{"formula": "La2Y3LuO9", "sg": "Cm", "xc": "SevenNet-0 (machine-learned potential)", "formation energy per atom [eV/atom]": -3.51}
{"formula": "Sn3SiSe8", "sg": "P-3m1", "xc": "revPBE+D3(BJ)", "remark": "doubtful: it includes the strain energy of another functional's geometry", "formation energy per atom [eV/atom]": -0.35}
{"formula": "Sc2YAl2N5", "sg": "C2/m", "xc": "PET-MAD-S 1.6+D3(BJ) (machine-learned potential)", "formation energy per atom [eV/atom]": -1.80}
{"formula": "Ga4PAs2Sb", "sg": "Cm", "xc": "PBE", "formation energy per atom [eV/atom]": -0.30}
{"formula": "Ga4AlP5", "sg": "I-4m2", "xc": "rSCAN", "remark": "doubtful: it includes the strain energy of another functional's geometry", "formation energy per atom [eV/atom]": -0.57}
{"formula": "Zr10AlGaPb6", "sg": "P-31m", "xc": "LAK", "remark": "doubtful: it includes the strain energy of another functional's geometry", "formation energy per atom [eV/atom]": -0.33}
{"formula": "Pt4VSi3", "sg": "Pm", "xc": "WC", "remark": "doubtful: it relaxed to a cell whose proportions differ from the given one's by over 8%", "formation energy per atom [eV/atom]": -0.52}
{"formula": "Sn3SiO8", "sg": "Immm", "xc": "RPBE", "remark": "doubtful: it includes the strain energy of another functional's geometry", "formation energy per atom [eV/atom]": -1.53}
{"formula": "K2SbNbO6", "sg": "P4/mmm", "xc": "SevenNet-0 (machine-learned potential)", "formation energy per atom [eV/atom]": -2.02}
{"formula": "YSc2AlN4", "sg": "I4/mmm", "xc": "PET-OMat-S (machine-learned potential)", "formation energy per atom [eV/atom]": -1.58}
{"formula": "SrCaPI", "sg": "Pmm2", "xc": "optB88-vdW", "formation energy per atom [eV/atom]": -1.32}
{"formula": "Sr2CuWSe6", "sg": "Fm-3m", "xc": "PBE", "formation energy per atom [eV/atom]": -0.65}
{"formula": "B2NP", "sg": "P-6m2", "xc": "LDA", "formation energy per atom [eV/atom]": 0.06}
{"formula": "La2YAl3O9", "sg": "Cmmm", "xc": "SevenNet-0 (machine-learned potential)", "formation energy per atom [eV/atom]": -3.30}
{"formula": "Zn3S2Se", "sg": "I-4m2", "xc": "PET-OMat-S (machine-learned potential)", "formation energy per atom [eV/atom]": -0.78}
{"formula": "InAlO3", "sg": "R3m", "xc": "RPBE", "remark": "doubtful: it includes the strain energy of another functional's geometry", "formation energy per atom [eV/atom]": -1.70}
{"formula": "Sr4Y2Ni2O9", "sg": "Fmmm", "xc": "PBE+U", "formation energy per atom [eV/atom]": -2.72}
{"formula": "AgVF4", "sg": "C2/c", "xc": "PBE+U", "formation energy per atom [eV/atom]": -2.56}
{"formula": "BiAlO3", "sg": "R3m", "xc": "LDA", "formation energy per atom [eV/atom]": -2.48}
{"formula": "BiP", "sg": "P63mc", "xc": "PBE+D3(BJ)", "formation energy per atom [eV/atom]": 0.26}
{"formula": "fluorite CdF2", "xc": "r²SCAN", "formation energy per atom [eV/atom]": -2.48, "lab value": "formation enthalpy = -700.4 kJ/mol (C1 (fluorite), 298.15 K)"}
{"formula": "Tm3Mn8In", "sg": "P63/mmc", "xc": "PBE", "formation energy per atom [eV/atom]": 0.04}
{"formula": "Mg4NPCl2", "sg": "I-4m2", "xc": "AM05", "formation energy per atom [eV/atom]": -1.02}
{"formula": "B2 AlRu", "sg": "Pm-3m", "xc": "PBE", "formation energy per atom [eV/atom]": -0.64, "lab value": "formation enthalpy = -109 kJ/mol (calorimetry)"}